InK₅O₄ (P2/m) by r2SCAN -> calculated density 2.708 g/cc, mean NN distance 2.386 Å, unit-cell edge length a 6.601 Å, unit cell dimension b 3.759 Å, unit-cell parameter c 9.252 Å, β (conventional cell) 91.01 degrees
Hf₂Mo₃Ta (Cmm2) by PBEsol -> average volume per atom 17 A^3/atom
ordered Rb₀.₂Cs₀.₄K₀.₄F (C2/m) by r²SCAN+rVV10 (remark: doubtful) -> hole effective mass mh* harmonically averaged over directions 5.057 m_0
O₄PtZn₂ (Cmmm) by RPA@r²SCAN -> heat of formation -1.2 eV per atom
ordered Mg₀.₅Zn₀.₅O (I4₁/amd), (001) plane strained biaxially by -2.25%, remaining dimensions unchanged by DSH -> calculated band gap Eg 5.2 eV [measured: Mg0.5Zn0.5O (alloy): band gap = 4.5 eV (film)]
ordered GaP₀.₈As₀.₂ (R3m) by r2SCAN -> hole effective mass mh* harmonically averaged over directions 0.227 m_0
Ba₂O₆TaTl (Fm3̄m), +0.8% uniaxial strain parallel to [001] by r2SCAN -> average volume per atom 15 A^3/atom
Hf4Al2CF (P-3m1) by MS-PBEl -> heat of formation -0.7 eV per atom
As₂Sn₂Te₅ (Cm) by PET-OMat-S (machine-learned potential) -> heat of formation -0.1 eV per atom
ordered Zn₀.₇₅Cd₀.₂₅S₀.₂₅Se₀.₅Te₀.₂₅ (P1) by HSE06 -> calculated band gap Eg 2.1 eV
AgCaLaZn (P4mm) by WC -> DOS within ~0.2 eV of EF 0.824 states/eV per atom
ordered Ba₂SiSe₁.₅S₂.₅ (P1) by SevenNet-l3i5 (machine-learned potential) -> G_Hill 9.69 GPa, VRH-averaged elastic modulus E 25.57 GPa, maximum phonon frequency at Γ (simulation cell) 499.3 cm-1, energy relative to the composition-weighted average of Ba₂SiSe₄ and Ba₂SiS₄ in their P21/m forms 12.00 meV/atom, VRH Poisson's ratio 0.319, longitudinal sound velocity vl (polycrystalline) 2.997 km s⁻¹
AuIrPtTi (Pmmm), in the TiIrPtNi lattice by HSE06 -> lowest zone-center optical phonon frequency (negative if imaginary) 135.7 cm-1
CoSi (P2₁/c) by MS1 -> DOS within ~0.2 eV of EF 0.123 states/eV per atom
AlGeTa₄ (I422) by HSE06 -> DOS within ~0.4 eV of EF 0.448 states/eV per atom
ordered Sr₀.₂Ca₀.₈O (C2/m), (001) in-plane biaxial strain of -0.8% by r2SCAN -> strain energy 1.388 meV/atom, average of the two in-plane principal stresses (tension taken as positive) -1.953 GPa
Cu₃In₄ (R3̄m) by PBEsol -> average volume per atom 18 A^3/atom
Li₂O₄RhTl (P2/m) by r2SCAN -> calculated density 7.483 g/cc, mean NN distance 2.124 Å, unit-cell edge length a 5.275 Å, unit cell dimension b 3.131 Å, unit-cell parameter c 5.613 Å, β (conventional cell) 112.8 degrees
CaCl₆Zr (Fm3̄m) by PBEsol -> average volume per atom 34 A^3/atom
AsN₃Nb₂Ta₂ (Pmm2), (001) in-plane biaxial strain of +0.8% by BEEF-vdW -> strain energy 2.521 meV/atom, average of the two in-plane principal stresses (tension taken as positive) 4.170 GPa
MgHgS2 (I41/amd) by MACE-MPA-0 (machine-learned potential) -> G_Hill 25.71 GPa, VRH-averaged elastic modulus E 67.66 GPa, elastic modulus C11 114.6 GPa, elastic modulus C12 58.41 GPa, elastic modulus C13 42.36 GPa, elastic modulus C33 65.83 GPa
CaFS (C2/m), in the BaSF lattice by HSE06 -> calculated band gap Eg 2.7 eV
CHfN₃V₃ (I4mm) by MACE-MPA-0 (machine-learned potential) -> heat of formation -1.0 eV per atom
AlCo₂Ta (Fm3̄m) by r2SCAN -> net spin moment 0.5 μB per atom [measured: saturation moment per atom = 0.375 μB]